First-principles data

Formula; Symmetry; Theory; Remark; Result; measured
BaAgO2Br; Cmcm, #63; r2SCANh; -; "theoretical least direct gap 2.65 eV; density 5.14 g/cm³; energy above competing phases 9 meV/atom"; -
Na3Tc2PdAs3; P21/m, #11; DFT (r2SCAN); the magnetic order is undecided; net moment 0.1 μB/atom; -
Sc3ZrSi4; Pmm2, #25; DFT (r2SCAN); -; energy of formation -0.9 eV/atom; -
LiBe2(BO3)Cl2; C2, #5; r2SCAN+rVV10; -; theoretical band gap 6.1 eV; -
Fe2ZrF10; P-6m2; DFT (r2SCAN); -; "density 3.49 g/cm³; energy above competing phases 51 meV/atom; cohesive energy 4.95 eV/atom"; -
MnFeP2O7; P1, #1; r2SCAN+U; -; theoretical least direct gap 3.48 eV; -
Li3CuO3; P42/mnm, #136; DFT (r2SCAN); -; energy of formation -1.6 eV/atom; -
ZrF4 (zirconium tetrafluoride); Im-3m, #229; DFT (PBE); -; energy of formation -3.6 eV/atom; ZrF4 (C2/c): formation enthalpy -1912.5 kJ/mol (298 K)
K3TiCl6; P21/c, #14; r2SCAN+U+rVV10; the magnetic order is undecided; net moment 0.1 μB/atom; -
PbAl2O4 (lead aluminate); Ama2, #40; r2SCAN+rVV10; -; volume 14 Å³/atom; volume 14.14 Å³/atom (diffraction)
NaMn3O6; Cmcm, #63; r2SCAN+U; -; "density 3.79 g/cm³; energy above competing phases 16 meV/atom"; -
Y3Ir2Ge3; Cmcm, #63; DFT (r2SCAN); -; volume 20 Å³/atom; -
LiSr2IrO6; I4/m, #87; DFT (PBE); -; net moment 0.0 μB/atom; -
Rb2Ag2SiTe4; Ibam, #72; TASK; -; theoretical excess of the least direct gap over the band gap in TASK 0.02 eV; -
ZnP2O6 (zinc metaphosphate); C2, #5; DFT (r2SCAN); -; energy of formation -2.2 eV/atom; ZnP2O6 (phase not stated): formation enthalpy -497.9 kcal/mol, or -2.399 eV/atom (single crystal, 298.15 K)
CaMgPN3; Cc, #9; DFT (r2SCAN); -; "density 3.13 g/cm³; energy above competing phases 43 meV/atom; cohesive energy 4.78 eV/atom"; -
Cs5Cu2F8; Immm, #71; DFT (PBE); -; energy of formation -2.2 eV/atom; -
CsAlTiO4; F-43m; DFT (r2SCAN); -; "bulk modulus 97 GPa; shear modulus 30 GPa; Young's modulus 82 GPa"; -
Mg2InAsI4; P3m1, #156; optB86b-vdW; -; energy of formation -0.7 eV/atom; -
TlSnF3; Cc; r2SCAN+rVV10; -; volume 19 Å³/atom; -
NiF3 (nickel trifluoride); P2/m, #10; r2SCAN+U; -; "largest atomic moment 1.35 μB; magnetisation 0.21 T; size of the spin polarisation at Fermi level 100 %; lead of parallel spins over the best other order 20 meV per magnetic atom"; -
ScNiB; Pnma, #62; DFT (r2SCAN); -; bulk modulus 137 GPa; -
LaAcCl6; P-1, #2; r2SCAN+rVV10; -; net moment 0.0 μB/atom; -
Sc2HfC2Cl2; R-3m; r2SCAN+rVV10; -; energy of formation -1.6 eV/atom; -